Simulation summary

Within DFT (r2SCAN), the lithium terbium sulfide LiTbS₂ (R3̄m, No. 166) is found to have a volume of 20.6 Å³/atom.
L12 VNi3 (Pm-3m) was studied in DFT (r2SCAN), where its volume equals 11.0 Å³/atom. Measurements on VNi3 (I4/mmm) find a volume of 11.14 Å³/atom (diffraction).
the rubidium cobalt hydride Rb₂CoH₅ (P4/mmm, No. 123) was studied in DFT (r2SCAN), where its volume equals 16.1 Å³/atom.
Within DFT (r2SCAN), the barium manganese iron oxide Ba₂MnFeO₅ (Aem2, No. 39) is found to have a volume of 14.2 Å³/atom.
the aluminum niobium oxide AlNb₃O₆ (R3̄c, No. 167) (without spin polarization) was studied in DFT (r2SCAN), where its volume equals 10.9 Å³/atom.
Br₃PSr₃ (Pm3̄m, No. 221) was studied in r2SCAN+rVV10, where its volume equals 33.5 Å³/atom.
Within DFT (r2SCAN), intermetallic Ta₂V₂Fe₃ (P6/mmm, No. 191) is found to have a volume of 13.5 Å³/atom.
the lithium magnesium ruthenium oxide Li₃Mg₂RuO₆ (C2/m, No. 12) was studied in DFT (r2SCAN), where its volume equals 9.1 Å³/atom.
Within r2SCAN+rVV10, As₂Cl₆O₂ (C2/m, No. 12) is found to have a volume of 24.6 Å³/atom.
Within DFT (r2SCAN), cubic inverse Heusler GaMn₂Rh is found to have a volume of 13.9 Å³/atom.
the lanthanum gold germanide LaAuGe (P6₃/mmc, No. 194) was studied in DFT (PBE), where its volume equals 24.3 Å³/atom. In the lab, LaAuGe (P63mc) shows a volume of 23.45 Å³/atom (diffraction).
Within DFT (r2SCAN), Th6Ni5Bi4Sb4 (I-4) is found to have a volume of 23.9 Å³/atom.
TaXeF7 (P1) was studied in r2SCAN+D4, where its volume equals 18.1 Å³/atom.
Within DFT (r2SCAN), the potassium copper telluride KCuTe (P6₃/mmc, No. 194) is found to have a volume of 28.6 Å³/atom. Experiment gives KCuTe (P63/mmc) a volume of 28.57 Å³/atom (diffraction).
Within DFT (r2SCAN), intermetallic ScZrSn₄ (I4₁md, No. 109) is found to have a volume of 23.4 Å³/atom.
Within DFT (r2SCAN), PdPt3S4 (P42/m) is found to have a volume of 17.2 Å³/atom.